Within DFT-PBEsol, TaMo3 (P4/mmm) (on the lattice of WMo3) is found to have an electronic density of states near the Fermi level (within about 0.2 eV) of 0.481 states/eV per atom, a free-carrier plasma energy averaged over all directions of 8.047 eV, a basal-plane Drude plasma energy ħω_p of 8.041 eV, a ρ × λ (directional average) of 6.949 10⁻¹⁶ Ω m², a ρλ figure of merit for basal-plane transport of 6.942 10⁻¹⁶ Ω m² and a ρλ along the c-axis of 6.961 10⁻¹⁶ Ω m².

Within MACE-MPA-0+D3(BJ) (machine-learned potential), alpha-BeCl2 (Ibam) (ε_biax = -1% in the (100) plane) is found to have a mean atomic volume of 22.3 Å3/atom. When unstrained BeCl2 (Ibam) is measured, the volume is 22.58 Å³/atom (diffraction).

Within PBE+D3(BJ), monoclinic Li2TeO3 (C2/c) (ε_biax = -1.2% in the (001) plane) is found to have an a of 4.941 Å, a lattice constant b of 9.429 Å, a c-axis lattice parameter of 13.18 Å, a crystal density of 4.120 g/cm3, a mean nearest-neighbour distance of 1.892 Å and a smallest first-neighbour distance of lithium of 1.905 Å.

Within DFT-PBEsol, CuGaSSe (Cc) is found to have a calculated smallest valence-to-conduction band gap at the same k-point of 0.496 eV. Experimentally, CuGaSSe (I-42d) has an optical gap of 1.92 eV (temperature not clearly stated, probably 77 K, absorption).

Within PET-MAD-S 1.6 (machine-learned potential), CdZnTe2 (Pmm2) (+1% biaxial strain in the (001) plane) is found to have a mean atomic volume of 32.0 Å3/atom.

Within SCAN, rhombohedral Ni3Pb2S2 (R-3m) (ε_biax = +1.5% in the (0001) plane) is found to have a mean atomic volume of 17.8 Å3/atom. Experimentally, unstrained Ni3Pb2S2 (R-3m) has a volume of 17.51 Å³/atom (diffraction).

Within PBE+U, hexagonal ScMn3ZnO8 (P6_3mc) is found to have a maximum local spin moment of 3.490 μ_B.

Within DFT-PBEsol, monoclinic Hf2GeSiO8 (Pm) is found to have an avg. NN distance at the Ge site (6 neighbors) of 1.927 Å.

rhombohedral Mg2ZrTiS6 (R3) (ε_[11-20] = -3%, uniaxial) was studied in GW (G0W0@PBE), where its calculated smallest valence-to-conduction band gap at the same k-point equals 2.341 eV.

Within DFT-PBEsol, NaCuZnO2 (I4mm) (at 7.5 GPa) is found to have an a of 3.085 Å, a c-axis lattice parameter of 11.83 Å, a crystal density of 5.426 g/cm3, a mean nearest-neighbour distance of 1.928 Å and an avg. NN distance at the Cu site (5 neighbors) of 2.186 Å.

GdSc3O6 (Cm) was studied in MACE-MPA-0 (machine-learned potential) (remark: without LO-TO splitting), where its highest phonon wavenumber at q = 0 (without LO–TO splitting) equals 632 1/cm.

hexagonal WRuP2Cl2 (P-6m2) was studied in rev-vdW-DF2, where its mean atomic volume equals 17.5 Å3/atom.

rhombohedral Co2Cu3 (R-3m) (ε_biax = +3% in the (0001) plane) was studied in MACE-MPA-0 (machine-learned potential), where its energy relative to the unstrained structure equals 21.29 meV per atom and its average of the two in-plane principal stresses (tension taken as positive) equals 9.148 GPa.

trigonal Ga2AlP3 (P3m1) was studied in DFT-PBEsol, where its calculated smallest valence-to-conduction band gap at the same k-point equals 1.507 eV.

Within MACE-MPA-0 (machine-learned potential), rhombohedral In2Al2O3S3 (R3) (pressurized to 10 GPa) is found to have a mean atomic volume of 13.3 Å3/atom.

monoclinic ZrTi2GeO8 (P2) (ε_[010] = +1.5%, uniaxial) was studied in DFT (LDA) (remark: doubtful), where its directional harmonic mean hole mass ⟨1/mh*⟩⁻¹ equals 3.321 mₑ.